Computed values

Formula	Symmetry	Case	Functional	Remark	Result	experimental value
orthorhombic-I hafnium dioxide	Pbca	-	GGA-PBEsol	-	E_form -3.68 eV/atom	HfO2 (P21/c): formation enthalpy -1145 kJ/mol (298 K, Barin thermochemical tables)
ScInO₃ (0001) surface	R3̄	14.5 Å film	DFT-LDA	doubtful: it includes the strain energy of another functional's geometry	surface formation energy 1.32 J m⁻²	-
Ag₄Ga₄S₆TeSe	P1	-	GGA-PBE	-	CBM effective mass 0.11 m₀	-
SiC	R3m	(11-20) surface, 4.6 Å film	DFT-LDA	doubtful: it includes the strain energy of another functional's geometry	surface formation energy 2.92 J m⁻²	SiC (hexagonal, P63mc): mean surface energy 3 J/m²
TiTaSi4	C2	Zr substituting for Ti, 1 in 5	GGA-PBEsol	-	density of electronic states g(E) within roughly 0.4 eV on either side of the Fermi level 0.404 states/eV per atom	-
In	I4/mmm	(001) surface, 6.7 Å film	GGA-PBEsol	doubtful	E_vac − E_F 4.24 eV	In (tetragonal, I4/mmm): work function 4.12 eV
Pb₄SSeTe₂	R3m	Cl(S) defect, 1 in 4	DFT-LDA	-	computed gap between the highest occupied and lowest unoccupied levels 0.000 eV	-
Au2CuSn3	P-31m	Ga substituting for Au (site 1 of 3), 12.5% Ga	revPBE+D3(BJ)	-	density of electronic states g(E) within roughly 0.4 eV on either side of the Fermi level 0.360 states/eV per atom	-